crystal	space group	system	theory	remark	theoretical band-gap energy [eV]	expt.
Br3H3S3Ti2Zr	Cm	-	HSE06+D3	-	2.04	-
aluminum nitride AlN	R3m	-1.6% uniaxial strain parallel to [0001]	DSH	-	6.13	unstrained AlN (wurtzite, P63mc): band gap = 6.28 eV (300 K)
sodium lithium nitride NaLi2N	I-4m2	-	CAM-B3LYP	-	3.55	-
beryllium cadmium telluride BeCd2Te3	P3m1	-	r²SCAN	-	1.54	-
ordered Cs0.5Rb0.5LiSe	P4mm	-	HSE06	-	3.40	-
magnesium lead selenide MgPb2Se3	P-3m1	+2.4% equibiaxial strain in (0001), other strain components zero	B3LYP	-	1.54	-
Cs5CuO2Te	P4/mmm	-	MN15-L	-	0.00	-
BrFSn	C2/m	6 GPa	HSE06	-	2.71	-
ordered Mg0.25Zn0.75ZrRh	I4mm	-2.4% uniaxial strain parallel to [001]	LDA	-	0.00	-
barium iridium oxide Ba2IrO4	I4/mmm	ε_biax = -1% in the (110) plane	HSE12+SOC	-	0.00	Ba2IrO4 (I4/mmm): band gap = 0.11 eV (film, 295 K, optical absorption edge)
PbPo	F-43m	-	HSE06	-	0.56	-
intermetallic TaHfMoRh	P4mm	same cell size and shape as TaNbMoRh	HSE06	-	0.00	-
ordered Cd0.75Hg0.25Te	R3m	+2.25% uniaxial strain parallel to [1-100]	HSE06	-	0.82	Cd0.75Hg0.25Te (alloy, F-43m): optical gap = 1.15 eV (film, electrodeposited as x = 0.72, annealed at 300 C with Hg loss, optical absorption)
ordered Cd0.75Zn0.25Te	P3m1	-	GLLB-SC	-	1.29	-
strontium gold zinc silicide SrAuZnSi2	F222	-	HSE06	-	0.00	-
L12 Al3Ti	Pm-3m	uniaxial [110] strain of +1%, laterally clamped	vdW-DF3-opt1	-	0.00	unstrained Al3Ti (phase not stated): band gap = 0 eV (metallic, no gap)
ordered TiS0.5Se1.25Te0.25	P3m1	same cell size and shape as Hf4S2Se5Te	LDA	-	0.00	-
barium titanium oxide Ba2Ti3O8	C2/m	-	LDA	-	2.68	-
intermetallic VNi2Ag	P4/mmm	-	LDA	-	0.00	-
rubidium potassium iodide RbK2I3	P-3m1	-	DSH	-	6.62	-
LuSeO3F	P21/m	-	HSE06	-	5.55	-
strontium aluminum iron oxide Sr6AlFeO2	Fm-3m	uniaxial [111] strain of -1.5%, laterally clamped	HSE06	-	0.00	-
NaSr2AcTe2Se2	P2/m	-	PBEsol	-	1.22	-
2H-CSi	P63mc	+1.5% shear deformation between [1-100] and [11-20]	GFN1-xTB (tight binding)	-	2.65	unstrained CSi (2H, P63mc): band gap = 3.3 eV (298 K, indirect, approximate)
rutile F2Mg	-	-	TPSSh	-	8.61	band gap = 12.0 eV
Cl6Rb2S	Fm-3m	+0.5% uniaxial strain parallel to [111]	HSE06	-	2.86	-
ordered In0.5Ga0.5P	Cmmm	3 GPa	LDA	-	0.98	In0.5Ga0.5P (alloy, F-43m) at ambient pressure: band gap = 1.92 eV (298 K, totally disordered alloy, near 1:1 Ga:In)
Hf2PdAl3	R-3m	on the lattice of Hf2NiAl3	M06-SX	-	0.00	-
francium thallium niobium selenide FrTl2NbSe4	I-42m	-	r²SCAN	-	2.45	-
Au8F6Se	R-3	same cell size and shape as Au8SF6	HSE06	doubtful	0.81	-
intermetallic NbPdGa	I4mm	-	HSE06	-	0.00	-
Sr3BN3	P4/mmm	-	r2SCAN+SOC	-	0.85	-